* Lu₂Au₂Sn (P4/mbm), (221) surface plane: DFT-r2SCAN vacuum work function 3.7 eV
* Zr₂ReIn (Fm3̄m): DFT-r2SCAN shear modulus G 51 GPa, Young's modulus 137 GPa
* Sc₂Ti₂O₇ (C2/m): r2SCAN+U enthalpy of formation -3.6 eV per atom
* LaNbO₄ (P2₁/c): DFT-HSE06 calculated E_g^dir 4.99 eV, calculated E_g (with SOC) 4.91 eV, D_calc 5.99 g/cm³, ΔE vs. competing phases 28 meV atom⁻¹ [expt.: LaNbO4 (monoclinic fergusonite, C2/c): band gap = 4.35 eV (powder, UV-vis diffuse reflectance); LaNbO4 (monoclinic, C2/c): density = 5.906 g/cm³ (powder, X-ray density, XRD unit cell)]
* Ba2Ru3O10 (C2/m): DFT-r2SCAN calculated bandgap energy 0.4 eV
* L12 Ni3Sn (Pm-3m): DFT-r2SCAN mean atomic volume 13 A^3/atom [expt.: volume = 13.03 Å³/atom (diffraction)]
* ScPtCd (P-62m): DFT-r2SCAN magnetic moment per atom 0.0 μ_B/atom
* Ta₂As₄O₁₅ (P2₁): DFT-HSE06 calculated E_g^dir 5.32 eV
* LiSn₂P₃ (Cmc2₁): DFT-r2SCAN calculated bandgap energy 1.3 eV
* La₁₃Ga₂ (P1̄), (112̄) surface plane: DFT-r2SCAN surface energy σ 0.7 J/m²
* Mg₄Al₃ (P6/mmm), (0001) surface plane: RPBE E_ads(H) from RPBE 0.04 eV
* Sr2Ca2NF5 (Immm): a hybrid's calculation of manganese's light (HSE06 ΔSCF on r2SCAN+U's structure, scaled to measurement) Mn²⁺ emission energy 1.486 eV
* GdAsTe (Pnma): r2SCAN+rVV10 elongation of the Wulff shape 1.023, ECS flatness 1.05, largest {hkl} Wulff area fraction 27 %, Wulff-averaged surface energy 0.93 J/m², 5 nm particle formation energy -1.196 eV per atom, sphericity of the Wulff shape 0.95
* orthorhombic FeSi₂, start: r²SCAN: G₀W₀@r2SCAN minimum direct band gap E_g (G0W0 on r2SCAN) 1.20 eV, direct QP gap minus fundamental QP gap (G_0W_0 from r2SCAN) 0.01 eV [expt.: smallest direct gap = 0.89 eV (β, single crystal, n-type, extrapolated to 0 K, photoconductivity)]
* Li2ZnSiS4 (Pna21): DFT-r2SCAN shear modulus G 23 GPa, Young's modulus 59 GPa
* CaBe₂N₂ (I4/mcm): HSE06 with spin-orbit coupling where it matters, averaged at 300 K, over all directions average hole effective mass (HSE06) 2.29 m₀